Task: estimate the DFT (r2SCAN) result for TiMo2NbC2 (No. 6).
Answer: ΔH_f -0.48 eV/atom

Task: estimate the SevenNet-0 (machine-learned potential) result for CoPb2 (No. 140).
Answer: ΔH_f 0.21 eV/atom

Task: estimate the SevenNet-l3i5+D3(BJ) (machine-learned potential) result for LaSeO3Cl (No. 11).
Answer: ΔH_f -2.07 eV/atom

Q: What does vdW-DF-cx give for Mg2Ge2PAs3 (C2)?
A: The ΔH_f is -0.25 eV/atom.

Q: What does LAK give for CdSnS2 (No. 123)?
A: The ΔH_f is -0.55 eV/atom.

Task: estimate the SCAN result for NaAu3SnTe4 (No. 215) (remark: doubtful: it includes the strain energy of another functional's geometry).
Answer: ΔH_f -0.05 eV/atom

Task: estimate the PET-OMat-S (machine-learned potential) result for MoPtGe (No. 11).
Answer: ΔH_f -0.20 eV/atom

Task: estimate the PET-MAD-S 1.6 (machine-learned potential) result for K2HgSiSe4 (I-42m).
Answer: ΔH_f -0.92 eV/atom

Task: estimate the hybrid DFT (HSE06) result for CoNiFe (No. 44).
Answer: ΔH_f -0.14 eV/atom

Q: What does hybrid DFT (HSE06) give for Cu2TlBSe4 (No. 82) (remark: doubtful: it includes the strain energy of another functional's geometry)?
A: The ΔH_f is -0.25 eV/atom.

Task: estimate the DFT (PBEsol) result for ZrWMo2Si8 (No. 123).
Answer: ΔH_f -0.54 eV/atom

Task: estimate the MACE-MPA-0 (machine-learned potential) result for VPdGe (No. 189) (remark: not the ground state; doubtful: it relaxed to a cell whose proportions differ from the given one's by over 8%).
Answer: ΔH_f -0.32 eV/atom

Q: What does hybrid DFT (HSE06) give for Y6LuScO2 (Fm-3m)?
A: The ΔH_f is -1.09 eV/atom.

Q: What does DFT (r2SCAN) give for Nb2VMn3Al6 (Imm2)?
A: The ΔH_f is -0.19 eV/atom.

Q: What does vdW-DF-C09 give for Nb3Mn2Pd (No. 123)?
A: The ΔH_f is -0.15 eV/atom.

Task: estimate the DFT (LDA) result for SC16 GaAs (No. 205) (remark: doubtful: it includes the strain energy of another functional's geometry).
Answer: ΔH_f -0.20 eV/atom
In the lab, GaAs (F-43m) shows a formation enthalpy of -71 kJ/mol (298 K).

Task: estimate the DFT (PBEsol) result for In3GaB2Sb6 (No. 156).
Answer: ΔH_f 0.29 eV/atom

Task: estimate the hybrid DFT (HSE06) result for Sc2TeS (R-3m).
Answer: ΔH_f -1.67 eV/atom

Task: estimate the AM05 result for SrPbCl4 (P4/mmm).
Answer: ΔH_f -1.80 eV/atom

Task: estimate the r2SCAN+D3(BJ) result for KS (No. 194).
Answer: ΔH_f -1.19 eV/atom
As measured, K2S2 (P-62m) has a formation enthalpy of -432 kJ/mol, or -1.12 eV/atom (powder, 298.15 K, National Bureau of Standards selected value from evaluated thermochemical measurements).

Task: estimate the r2SCAN-L result for LaCo2B2 (No. 70) (remark: doubtful: it includes the strain energy of another functional's geometry).
Answer: ΔH_f -0.44 eV/atom

Q: What does RPA@r2SCAN give for BaSiN2 (No. 122)?
A: The ΔH_f is -1.18 eV/atom.

Task: estimate the vdW-DF result for Pb3FeNb2O9 (No. 164) (remark: doubtful: it includes the strain energy of another functional's geometry).
Answer: ΔH_f -2.10 eV/atom

Q: What does DFT (PBEsol) give for CdAlAsSe (No. 160)?
A: The ΔH_f is -0.50 eV/atom.

Task: estimate the DFT (LDA) result for CsMg4Sb3 (No. 123).
Answer: ΔH_f -0.54 eV/atom

Q: What does DFT (r2SCAN) give for alpha-Zn3V2O8?
A: The ΔH_f is -2.15 eV/atom.

Task: estimate the DFT (PBEsol) result for ScTiPt2 (Pmma).
Answer: ΔH_f -1.04 eV/atom

Task: estimate the MACE-MPA-0 (machine-learned potential) result for Sr2AgAl (No. 225).
Answer: ΔH_f -0.16 eV/atom

Q: What does DFT (r2SCAN) give for FrNa2AsO4 (No. 121)?
A: The ΔH_f is -1.81 eV/atom.

Task: estimate the r2SCAN+D3(BJ) result for AgIn3P2Se2 (No. 115) (remark: doubtful: it includes the strain energy of another functional's geometry).
Answer: ΔH_f -0.42 eV/atom

Q: What does TM give for Li2PbBr4 (No. 12) (remark: doubtful: it relaxed to a cell whose proportions differ from the given one's by over 8%)?
A: The ΔH_f is -1.42 eV/atom.

Task: estimate the PET-OMAD-S (machine-learned potential) result for HgZnSe2 (P63mc).
Answer: ΔH_f -0.41 eV/atom